First-principles data

Formula & Space group & System & Theory & Result & experiment \\
\hline
Rb$_2$InGe$_4$As$_7$ & Cm & no spin & r²SCAN+rVV10 & calculated lowest direct bandgap 0.18 eV & - \\
AgZnInSe$_3$ & Cm & - & HSE06 & calculated lowest direct bandgap 0.95 eV & - \\
Hg$_3$BeSe$_4$ & I$\bar{4}$2m & - & HSE06 & calculated lowest direct bandgap 0.76 eV; calculated energy gap including spin-orbit interaction 0.64 eV; crystallographic density D$_x$ 7.49 g/cm3; E$_{compound}$ − E$_{competing}$ phases 29 meV per atom & - \\
Sr$_2$SiS$_4$ & P2$_1$/m & - & HSE06 & calculated lowest direct bandgap 4.11 eV & optical gap 4.35 eV (roughly, the onset of absorption, at an unstated temperature, by diffuse reflectance, on a powder) \\
Y$_{10}$Ta$_4$O$_{25}$ & Pm & - & HSE06 & calculated lowest direct bandgap 4.97 eV; calculated energy gap including spin-orbit interaction 4.86 eV & - \\
cubic BaSnO$_3$ & - & - & HSE06 & calculated lowest direct bandgap 3.05 eV; crystallographic density D$_x$ 7.21 g/cm3; E$_{compound}$ − E$_{competing}$ phases -27 meV per atom & smallest direct gap 3.57 eV (cubic perovskite, single crystal, 300 K, STEM-EELS), density 7.24 g/cm³ (cubic, 298 K) \\
RbAgO$_2$ & Cmcm & - & HSE06 & calculated lowest direct bandgap 3.15 eV; calculated energy gap including spin-orbit interaction 2.76 eV & - \\
MgCd$_3$Se$_4$ & P$\bar{4}$3m & - & HSE06 & calculated lowest direct bandgap 2.04 eV & - \\
Rh2UO6 & P42/mnm & - & HSE06 & calculated lowest direct bandgap 2.19 eV; calculated energy gap including spin-orbit interaction 1.95 eV & - \\
RaAg2GeS4 & I-42m & - & HSE06 & calculated lowest direct bandgap 2.31 eV & - \\
MnAs$_2$O$_6$ & P$\bar{3}$1m & - & r²SCAN+U & calculated lowest direct bandgap 2.77 eV; calculated energy gap including spin-orbit interaction 2.66 eV & - \\
Pb$_7$SeBr$_{12}$ & R$\bar{3}$ & - & HSE06 & calculated lowest direct bandgap 2.79 eV; calculated energy gap including spin-orbit interaction 2.17 eV & - \\
melilite-type Ba$_2$MgGe$_2$O$_7$ & - & - & HSE06 & calculated lowest direct bandgap 5.65 eV & - \\
Zn2GeSiN4 & Pmn21 & - & HSE06 & calculated lowest direct bandgap 3.51 eV; calculated energy gap including spin-orbit interaction 3.48 eV & - \\
chalcopyrite LiInSe2 & I-42d & - & HSE06 & calculated lowest direct bandgap 2.61 eV; calculated energy gap including spin-orbit interaction 2.49 eV & LiInSe2 (Pna21): band gap 2.83 eV (300 K, UV-vis-NIR transmission) \\
Na$_2$ZnSi$_2$O$_6$ & C2/c & - & HSE06 & calculated lowest direct bandgap 5.53 eV & - \\